First-principles data

Ga6As5Sb in Cm; DFT (PBEsol); lattice parameter a: 21.00 Å; b-axis lattice constant: 4.048 Å; unit-cell edge length c: 6.664 Å; crystallographic density D_x: 5.361 g/cm3; average nearest-neighbour interatomic distance: 2.462 Å; angle between the a and c axes of the conventional cell: 90.01 deg
Cu₂Ag₅In₃ in Pm, +1.5% biaxial strain in the (001) plane; DFT (PBE); lattice parameter a: 6.751 Å; b-axis lattice constant: 3.179 Å; unit-cell edge length c: 9.256 Å; crystallographic density D_x: 8.622 g/cm3; average nearest-neighbour interatomic distance: 2.753 Å; minimum distance from Ag to its nearest neighbors: 2.687 Å
Al₄NPAs₂ in R3m; DFT (PBEsol); lattice parameter a: 3.754 Å; unit-cell edge length c: 37.14 Å; crystallographic density D_x: 3.327 g/cm3; average nearest-neighbour interatomic distance: 2.225 Å
CrSeTe in P3m1; rev-vdW-DF2; lattice parameter a: 3.604 Å; unit-cell edge length c: 6.031 Å; crystallographic density D_x: 6.328 g/cm3; average nearest-neighbour interatomic distance: 2.545 Å; minimum distance from Te to its nearest neighbors: 2.718 Å; longest Te–X distance (X = first-shell neighbor): 2.718 Å
WMo₃S₄Se₄ in Pm, +2% biaxial strain in the (001) plane; rev-vdW-DF2; lattice parameter a: 5.710 Å; b-axis lattice constant: 3.299 Å; unit-cell edge length c: 12.62 Å; crystallographic density D_x: 6.398 g/cm3; average nearest-neighbour interatomic distance: 2.468 Å; minimum distance from S to its nearest neighbors: 2.425 Å
Mg₈S₄Se₃Te in P3m1, +2.25% biaxial strain in the (0001) plane; DFT (PBE); lattice parameter a: 4.267 Å; unit-cell edge length c: 26.83 Å; crystallographic density D_x: 2.697 g/cm3; average nearest-neighbour interatomic distance: 2.534 Å; minimum distance from S to its nearest neighbors: 2.449 Å; longest S–X distance (X = first-shell neighbor): 2.556 Å
CaZrGe₂Si₂ in Imm2; DFT (PBE); lattice parameter a: 3.783 Å; b-axis lattice constant: 3.817 Å; unit-cell edge length c: 16.91 Å; crystallographic density D_x: 4.526 g/cm3; average nearest-neighbour interatomic distance: 2.592 Å
LaYAl2O6 in Imm2; DFT (r2SCAN); lattice parameter a: 5.297 Å; b-axis lattice constant: 7.481 Å; unit-cell edge length c: 5.318 Å; crystallographic density D_x: 5.954 g/cm3; average nearest-neighbour interatomic distance: 1.983 Å
TaW₂N₃ in P6̄m2, +1% biaxial strain in the (0001) plane; DFT (PBE); lattice parameter a: 2.928 Å; unit-cell edge length c: 8.611 Å; crystallographic density D_x: 15.34 g/cm3; average nearest-neighbour interatomic distance: 2.213 Å; minimum distance from Ta to its nearest neighbors: 2.233 Å; longest Ta–X distance (X = first-shell neighbor): 2.233 Å
NaLaZr₂O₆ in Cm; DFT (PBE); lattice parameter a: 5.913 Å; b-axis lattice constant: 5.810 Å; unit-cell edge length c: 8.348 Å; crystallographic density D_x: 5.099 g/cm3; average nearest-neighbour interatomic distance: 2.136 Å; angle between the a and c axes of the conventional cell: 90.04 deg
Ag8MnO6 in R-3; PBE+U; lattice parameter a: 5.495 Å; unit-cell edge length c: 23.84 Å
stannite-type Cu₂HgSnS₄; DFT (PBE); lattice parameter a: 5.645 Å; unit-cell edge length c: 11.06 Å; crystallographic density D_x: 5.415 g/cm3; average nearest-neighbour interatomic distance: 2.381 Å; vs expt.: a = 5.58 Å (tetragonal), density 5.646 g/cm³ (stannite, 300 K, X-ray)
Ni3S4 in Fd-3m, -1.5% uniaxial strain along [111]; DFT (r2SCAN); lattice parameter a: 9.375 Å; crystallographic density D_x: 4.907 g/cm3; average nearest-neighbour interatomic distance: 2.192 Å; minimum distance from S to its nearest neighbors: 2.153 Å; longest S–X distance (X = first-shell neighbor): 2.273 Å; mean transverse normal strain: 0.475 %; vs expt.: unstrained Ni3S4 (Fd-3m): a = 9.48 Å; unstrained Ni3S4 (cubic, Fd-3m): density 4.77 g/cm³ (298 K)
Sc₃Mn₃Ge₂Si in P6̄2m; DFT (PBE); lattice parameter a: 6.604 Å; unit-cell edge length c: 3.840 Å
ZrSSe, two-dimensional (2D) nanosheet; DFT (PBEsol); lattice parameter a: 3.687 Å; average nearest-neighbour interatomic distance: 2.590 Å; thickness t measured between outermost atomic centres: 3.026 Å; minimum distance from Zr to its nearest neighbors: 2.543 Å; longest Zr–X distance (X = first-shell neighbor): 2.684 Å
matlockite-type BaFCl in P4/nmm; DFT (PBE); lattice parameter a: 4.440 Å; unit-cell edge length c: 7.339 Å; crystallographic density D_x: 4.403 g/cm3; average nearest-neighbour interatomic distance: 2.868 Å; minimum distance from Ba to its nearest neighbors: 2.679 Å; longest Ba–X distance (X = first-shell neighbor): 2.679 Å; vs expt.: a = 4.394, c = 7.225 Å (diffraction), density 4.51 g/cm³ (tetragonal, 291 K)
Ni₄SiGe₃ in Pm, -2.4% biaxial strain in the (100) plane; DFT (r2SCAN); lattice parameter a: 5.428 Å; b-axis lattice constant: 3.315 Å; unit-cell edge length c: 5.624 Å; crystallographic density D_x: 7.889 g/cm3; average nearest-neighbour interatomic distance: 2.306 Å; minimum distance from Si to its nearest neighbors: 2.256 Å
Na₃SbO₃ in I4̄3m, at 3 GPa; DFT (PBEsol); lattice parameter a: 9.289 Å; crystallographic density D_x: 3.957 g/cm3; average nearest-neighbour interatomic distance: 2.122 Å; minimum distance from Sb to its nearest neighbors: 1.954 Å; longest Sb–X distance (X = first-shell neighbor): 1.954 Å; relative volume change: -5.831 %
V₃Sb₂Se₃ in P6̄2m, +1.2% uniaxial strain along [0001]; DFT (PBEsol); lattice parameter a: 7.152 Å; unit-cell edge length c: 3.537 Å; crystallographic density D_x: 6.711 g/cm3; average nearest-neighbour interatomic distance: 2.554 Å; minimum distance from Se to its nearest neighbors: 2.461 Å; longest Se–X distance (X = first-shell neighbor): 2.480 Å
Sc2InGaO6 in P-6m2, at 3 GPa; DFT (PBEsol); lattice parameter a: 3.387 Å; unit-cell edge length c: 11.78 Å; crystallographic density D_x: 5.258 g/cm3; average nearest-neighbour interatomic distance: 2.017 Å; minimum distance from O to its nearest neighbors: 1.900 Å; longest O–X distance (X = first-shell neighbor): 2.170 Å
Ag₆GaSb in Pmm2, -0.75% uniaxial strain along [100]; DFT (r2SCAN); lattice parameter a: 4.692 Å; b-axis lattice constant: 6.105 Å; unit-cell edge length c: 5.083 Å; crystallographic density D_x: 9.565 g/cm3; average nearest-neighbour interatomic distance: 2.883 Å; minimum distance from Ag to its nearest neighbors: 2.860 Å
VW₂ in Fmmm; DFT (PBEsol); lattice parameter a: 3.099 Å; b-axis lattice constant: 4.429 Å; unit-cell edge length c: 12.98 Å; crystallographic density D_x: 15.60 g/cm3; average nearest-neighbour interatomic distance: 2.629 Å; minimum distance from W to its nearest neighbors: 2.629 Å
Mg₂Cd in Cmcm, +2.4% uniaxial strain along [010]; DFT (PBE); lattice parameter a: 3.241 Å; b-axis lattice constant: 16.36 Å; unit-cell edge length c: 5.002 Å; crystallographic density D_x: 4.033 g/cm3; average nearest-neighbour interatomic distance: 3.104 Å; minimum distance from Mg to its nearest neighbors: 3.093 Å
CsPbI3 in P4/mbm, -3% biaxial strain in the (001) plane; DFT (PBEsol); lattice parameter a: 8.333 Å; unit-cell edge length c: 6.455 Å; crystallographic density D_x: 5.341 g/cm3; average nearest-neighbour interatomic distance: 3.261 Å; minimum distance from Pb to its nearest neighbors: 3.092 Å; longest Pb–X distance (X = first-shell neighbor): 3.228 Å; vs expt.: unstrained CsPbI3 (β, tetragonal perovskite, P4/mbm): a = 8.827, c = 6.299 Å (high-temperature phase)
Mo₃Ru₅ in Pmm2, -3% biaxial strain in the (001) plane; DFT (r2SCAN); lattice parameter a: 2.682 Å; b-axis lattice constant: 8.492 Å; unit-cell edge length c: 4.870 Å; crystallographic density D_x: 11.88 g/cm3; average nearest-neighbour interatomic distance: 2.632 Å; minimum distance from Mo to its nearest neighbors: 2.631 Å
HfSnS4 in P-4m2, at 1.5 GPa; DFT (PBEsol); lattice parameter a: 4.305 Å; unit-cell edge length c: 6.617 Å; crystallographic density D_x: 5.762 g/cm3; average nearest-neighbour interatomic distance: 2.489 Å; minimum distance from Hf to its nearest neighbors: 2.451 Å; longest Hf–X distance (X = first-shell neighbor): 2.451 Å
cubic perovskite KSnI3 in Pm-3m, at 1.5 GPa; DFT (PBE); lattice parameter a: 6.100 Å; crystallographic density D_x: 3.939 g/cm3; average nearest-neighbour interatomic distance: 3.303 Å; mean bond length between the Sn site and its 6 nearest neighbours: 3.050 Å
FeBN₂ in P3̄m1, at 8 GPa; rev-vdW-DF2; lattice parameter a: 2.569 Å; unit-cell edge length c: 12.07 Å; crystallographic density D_x: 4.556 g/cm3; average nearest-neighbour interatomic distance: 1.614 Å; relative volume change: -11.28 %
NaGdNi₆O₈ in R3; PBE+U; lattice parameter a: 8.056 Å; unit-cell edge length c: 9.769 Å
ScZn₃ in P6₃/mmc; DFT (PBEsol); lattice parameter a: 5.806 Å; unit-cell edge length c: 4.315 Å; crystallographic density D_x: 6.357 g/cm3; average nearest-neighbour interatomic distance: 2.707 Å
AlTiNbO6 in P42nm, +3% uniaxial strain along [110]; DFT (PBEsol); lattice parameter a: 4.650 Å; unit-cell edge length c: 8.759 Å; crystallographic density D_x: 4.626 g/cm3; average nearest-neighbour interatomic distance: 1.928 Å; minimum distance from O to its nearest neighbors: 1.883 Å; longest O–X distance (X = first-shell neighbor): 2.046 Å
MnFe₃P₂ in Pm; DFT (PBE); lattice parameter a: 5.878 Å; b-axis lattice constant: 3.390 Å; unit-cell edge length c: 10.20 Å; angle between the a and c axes of the conventional cell: 90.10 deg